According to DFT-r2SCAN, ScB2N3 (#156) has a mean electronic relative permittivity of 6.867 and a long-wavelength refractive index (mean over directions) of 2.620.

According to PBE+D3(BJ), Ga2SeS (P63mc) (+1% uniaxial strain along [1-100]) (remark: doubtful) has a mean electronic relative permittivity of 7.194 and a long-wavelength refractive index (mean over directions) of 2.682. When unstrained Ga2SeS (alloy, P63/mmc) is measured, the electronic permittivity is 6.21 (single-oscillator fit of optical refractive index).

According to DFT-PBEsol, the gallium aluminum antimonide GaAl4Sb5 (#44) (remark: doubtful) has a mean electronic relative permittivity of 13.09 and a long-wavelength refractive index (mean over directions) of 3.618.

According to DFT-PBE, CuAu-ordered InGaP2 (P-4m2) (+1% biaxial strain in the (001) plane) (remark: doubtful) has a mean electronic relative permittivity of 11.94.

At the DFT-PBE level, CuAu-ordered AlGaN2 (#115) shows a mean electronic relative permittivity of 5.141. When Al0.5Ga0.5N (alloy, P63mc) is measured, the electronic permittivity is 4.4 (film, in the basal plane, infrared ellipsometry).

At the DFT-PBE level, Al6P5N (#157) shows a mean electronic relative permittivity of 8.250, a long-wavelength refractive index (mean over directions) of 2.872 and a lowest optical phonon at the zone centre (negative if imaginary) of 113.3 cm⁻¹.

At the DFT-PBE level, wurtzite GaP (+3% biaxial strain parallel to (0001), zero out-of-plane strain) (remark: doubtful) shows a mean electronic relative permittivity of 10.93 and a long-wavelength refractive index (mean over directions) of 3.306. Measurements on unstrained GaP (cubic, F-43m) find an electronic permittivity of 9.11. Measurements on unstrained GaP (zincblende, F-43m) find a refractive index of 3.32 (at 299792 nm, at 1 THz).

At the DFT-PBE level, the magnesium zinc oxide MgZn3O4 (#121) (remark: doubtful) shows a mean electronic relative permittivity of 4.340 and a long-wavelength refractive index (mean over directions) of 2.083.